{"formula": "monoclinic AgCd2GaS4", "sg": "Pm", "case": "in the AgCd2GaSe4 lattice", "xc": "MS-PBEl", "calculated energy gap [eV]": 0.00, "measured": "unstrained AgCd2GaS4 (Pmn21): band gap 2.15 eV (300 K)"}
{"formula": "monoclinic Ag3Cu5", "sg": "P2/m", "case": "+3% biaxial strain in (001), no Poisson relaxation", "xc": "r²SCAN", "calculated energy gap [eV]": 0.00}
{"formula": "cubic potassium tantalum oxide", "case": "strained +0.75% in shear between [110] and [001]", "xc": "HSE", "calculated energy gap [eV]": 3.49, "measured": "unstrained KTaO3 (perovskite, Pm-3m): band gap 3.5 eV (approximate)"}
{"formula": "alpha-tetrathiafulvalene (C6H4S4)", "case": "+0.5% biaxial strain parallel to (001)", "xc": "r2SCAN+D3(BJ)", "calculated energy gap [eV]": 1.44}
{"formula": "La2YMn4Sn4", "sg": "Immm", "case": "at 2 GPa", "xc": "HISS", "remark": "not the ground state", "calculated energy gap [eV]": 0.00}
{"formula": "hexagonal LaFe3Ge2", "sg": "P6_3/mmc", "case": "spin-restricted", "xc": "GGA-PBEsol", "calculated energy gap [eV]": 0.00}
{"formula": "Ag2SnBi", "sg": "P3m1", "xc": "optB88-vdW", "calculated energy gap [eV]": 0.00}
{"formula": "tetragonal ordered Nb2.5Ta0.5W2", "sg": "P4/mmm", "xc": "N12", "calculated energy gap [eV]": 0.00}
{"formula": "rhombohedral Fe2Ir2Pd3", "sg": "R3m", "case": "in the Fe2Co2Pd3 lattice", "xc": "r²SCAN", "calculated energy gap [eV]": 0.00}
{"formula": "HfSn2SSe5", "sg": "P3m1", "case": "-1.5% uniaxial strain along [1-100]", "xc": "HSE06+D3", "calculated energy gap [eV]": 1.23}
{"formula": "orthorhombic WMoRuNi", "sg": "Pmm2", "case": "uniaxial [010] strain of -0.8%", "xc": "r²SCAN", "calculated energy gap [eV]": 0.00}
{"formula": "tetragonal Hf3B2", "sg": "P4/mbm", "xc": "GGA-PBEsol", "calculated energy gap [eV]": 0.00}